First-principles data

| compound | symmetry | system | theory | remark | result | measured |
|---|---|---|---|---|---|---|
| B2 MnPd | - | -1% equibiaxial strain in (110) | r²SCAN+rVV10 | not the ground state | electronic DOS in a window of about ±0.2 eV centered on the Fermi energy 0.491 states/eV per atom; electron spin polarization in an energy window around E_F -44.16 %; highest spin moment of any atom 4.221 μB | unstrained MnPd (CuAuI type, P4/mmm): ordered moment 4.4 μB (for Mn, 298 K, neutron diffraction) |
| Sc3Pt2Al | Immm | -1% equibiaxial strain in (001) | GGA-PBEsol | - | electronic DOS in a window of about ±0.2 eV centered on the Fermi energy 0.643 states/eV per atom; strain energy per atom 1.852 meV per atom; average of the two in-plane principal stresses (tension taken as positive) -1.729 GPa | - |
| Pt5Au | P4/mmm | - | GGA-PBEsol | - | electronic DOS in a window of about ±0.2 eV centered on the Fermi energy 1.441 states/eV per atom; ħω_p (directional average) 6.383 eV; intraband plasma frequency ω_p (E ∥ ab) 6.772 eV; unscreened plasma frequency along c 5.521 eV; direction-averaged ρλ 5.596 10⁻¹⁶ Ω m²; basal-plane ρλ 4.815 10⁻¹⁶ Ω m² | - |
| Cr2AlB | P6_3/mmc | [11-20] axis strained uniaxially by +1.6% | DFT-LDA | - | electronic DOS in a window of about ±0.2 eV centered on the Fermi energy 0.844 states/eV per atom; strain energy per atom 2.232 meV per atom; uniaxial stress (tension positive) 4.169 GPa | - |
| Mg2NiN2 | C2/m | - | TASK | - | electronic DOS in a window of about ±0.2 eV centered on the Fermi energy 0.124 states/eV per atom | - |
| D019 Fe3Ga | - | - | DFT-LDA | - | electronic DOS in a window of about ±0.2 eV centered on the Fermi energy 1.104 states/eV per atom; electron spin polarization in an energy window around E_F 13.14 %; highest spin moment of any atom 1.744 μB | Fe3Ga (Fm-3m): ordered moment 2.5 μB (for Fe) |
| Li7Zn | Fm-3m | - | DFT-LDA | - | electronic DOS in a window of about ±0.2 eV centered on the Fermi energy 0.492 states/eV per atom | - |
| GaGe | Cm | - | HISS | - | electronic DOS in a window of about ±0.2 eV centered on the Fermi energy 0.183 states/eV per atom; average Fermi velocity 11.64 10⁵ m/s | - |
| NbTa2Mo6 | P-31m | - | LAK | - | electronic DOS in a window of about ±0.2 eV centered on the Fermi energy 0.501 states/eV per atom | - |
| V4Au2CN | P-3m1 | - | r²SCAN+SOC | - | electronic DOS in a window of about ±0.2 eV centered on the Fermi energy 0.606 states/eV per atom | - |
| V5Pd | Cmmm | [001] axis strained uniaxially by -2.25% | MS-B86bl | - | electronic DOS in a window of about ±0.2 eV centered on the Fermi energy 0.889 states/eV per atom | - |
| TaCuGa2 | P4/mmm | - | DFT-LDA | - | electronic DOS in a window of about ±0.2 eV centered on the Fermi energy 0.222 states/eV per atom; average Fermi velocity 7.552 10⁵ m/s | - |